formula  space group  case  theory  remark  result  measured
Y₂HfGeO₇  Cm, monoclinic  (010) face, 13.9 Å film  DFT (PBE)  doubtful: it includes the strain energy of another functional's geometry  surface energy 1.18 J/m²  -
Cu₂NiSn  P2₁/m, monoclinic  -  DFT (PBEsol)  -  volume 13.3 Å³ per atom  Cu2NiSn (Fm-3m): volume = 13.26 Å³/atom (diffraction)
Na6O2BrCl  Fm-3m  Se substituting for Br, 1 in 4  DFT (r2SCAN)  -  net spin moment of the cell 1 μB; largest spin moment on one atom 0.129 μB  -
Ga3P2As  Cm  -  PBE+D3(BJ)  doubtful: it includes the strain energy of another functional's geometry  formation energy -0.40 eV per atom  -